Simulation summary

DFT (PBEsol) run on quartz (silica) [P3₁21, No. 152], at 8 GPa finished: lowest zone-centre optic mode frequency (negative when imaginary) = 146.6 1/cm, average lattice thermal conductivity at 300 K = 12.44 W m-1 K-1, lattice thermal conductivity parallel to c (300 K) = 20.55 W m-1 K-1, average lattice thermal conductivity of the isotopically pure crystal at 300 K = 12.49 W m-1 K-1; vs experiment: SiO2 (low quartz, P3121) at ambient pressure: thermal conductivity 10.4 W/(m K) (single crystal, along c, 298 K); SiO2 (quartz, P3121) at ambient pressure: thermal conductivity 9 W/(m K)
DFT (PBEsol) run on NaSnAs [P6₃mc, No. 186] (remark: doubtful: the gap is so narrow that the bands may be inverted) finished: conduction-band effective mass = 0.24 m0
DFT-LDA run on A15 V₃Ir finished: lowest zone-centre optic mode frequency (negative when imaginary) = 135.2 1/cm
DFT (PBE) run on rock-salt rubidium fluoride [Fm3̄m, No. 225], at 2 GPa finished: conduction-band effective mass = 0.46 m0
optB88-vdW run on B2 RuTi [Pm-3m] finished: heat of formation = -0.79 eV atom⁻¹; vs experiment: formation enthalpy -154 kJ/mol (calorimetry)
SevenNet-l3i5 (machine-learned potential) run on HfZrCN [P3m1, No. 156] finished: lowest zone-centre optic mode frequency (negative when imaginary) = 152.4 1/cm
DFT (PBEsol) run on ScNi₂ [Fd3̄m, No. 227] finished: incompressibility = 158 GPa
MACE-MPA-0 (machine-learned potential) run on Al₂Ir [P4/mmm, No. 123] finished: cell volume per atom = 17.0 Å^3/atom
LDA+SOC run on TiTaMoAl [P4mm, No. 99] (remark: doubtful) finished: average vF = 2.738 10⁵ m/s
DFT (PBEsol) run on NbTaRuC [P6̄m2, No. 187] finished: heat of formation = -0.41 eV atom⁻¹
PET-OMAD-S (machine-learned potential) run on SrHCl [P4/nmm] finished: incompressibility = 42 GPa
DFT (PBEsol) run on In₂ScN₃ [P3̄m1, No. 164] finished: incompressibility = 190 GPa
optB88-vdW run on iridium oxide [P4₂/mnm, No. 136], -2.25% biaxial strain in the (100) plane, other dimensions held finished: D(E) averaged from about 0.2 eV below to about 0.2 eV above EF = 0.471 states/eV per atom, energy difference ΔE with respect to the unstrained lattice = 23.58 meV/atom, mean in-plane normal stress in the tension-positive convention = -16.50 GPa
DFT (PBEsol) run on YTaSe₄ [P2/c, No. 13] finished: average distance from the Se site to its first coordination shell = 2.523 Å
WC run on titanium disulfide [I4₁/amd, No. 141] finished: cell volume per atom = 18.7 Å^3/atom; vs experiment: TiS2 (C2/m): volume 39.12 Å³/atom (diffraction)
WC run on HfSiC2 [P3m1] finished: heat of formation = -0.10 eV atom⁻¹
DFT (PBE) run on CsCl-type LiAg [Pm-3m] (remark: doubtful) finished: average vF = 8.968 10⁵ m/s
DFT (PBEsol) run on gallium arsenide finished: Voigt–Reuss–Hill shear modulus = 43.10 GPa, Young's modulus (Voigt–Reuss–Hill average) = 107.1 GPa, elastic stiffness c11 = 109.4 GPa, elastic stiffness c12 = 49.33 GPa, elastic stiffness c44 = 54.91 GPa, Poisson's ratio (Hill) = 0.243; vs experiment: shear modulus 46.6 GPa, Young's modulus 119 GPa (single crystal), C11 119 GPa (300 K), C12 53.8 GPa (zincblende, 300 K, recommended value), C44 59.4 GPa (zinc blende), Poisson's ratio 0.24
DFT (PBEsol) run on CdAlGaS₄ [I4̄, No. 82] finished: ne − no = -0.023
DFT (PBEsol) run on CaZn5 [P6/mmm] finished: cell volume per atom = 16.8 Å^3/atom
DFT (PBEsol) run on HfNbN₂ [P6̄m2, No. 187] finished: orientation-averaged ρλ product = 12.96 10⁻¹⁶ Ω m², in-plane ρλ product = 17.97 10⁻¹⁶ Ω m², ρ0λ along c = 8.325 10⁻¹⁶ Ω m², Poisson's ratio (Hill) = 0.259, polycrystalline P-wave velocity = 6.880 km s⁻¹, transverse wave speed cT in a polycrystalline solid = 3.926 km s⁻¹
DFT (PBEsol) run on ordered ZnS₀.₅Te₀.₅ [P4̄m2, No. 115], +3% biaxial strain in the (001) plane finished: strain perpendicular to the (001) plane = -3.689 %
RPBE run on palladium ditelluride [P3̄m1, No. 164], +2.4% biaxial strain in the (0001) plane, other dimensions held finished: D(E) averaged from about 0.2 eV below to about 0.2 eV above EF = 0.490 states/eV per atom, average vF = 5.814 10⁵ m/s, energy difference ΔE with respect to the unstrained lattice = 11.04 meV/atom, mean in-plane normal stress in the tension-positive convention = 2.894 GPa
DFT (PBEsol) run on D022 NbGa₃ finished: phonon-induced electrical resistivity parallel to the basal plane at 300 K = 24.37 uOhm cm, phonon-induced electrical resistivity in the c direction at 300 K = 22.97 uOhm cm, electron-phonon coupling constant λ = 0.120, electronic mean free path ℓ at 300 K = 25.39 nm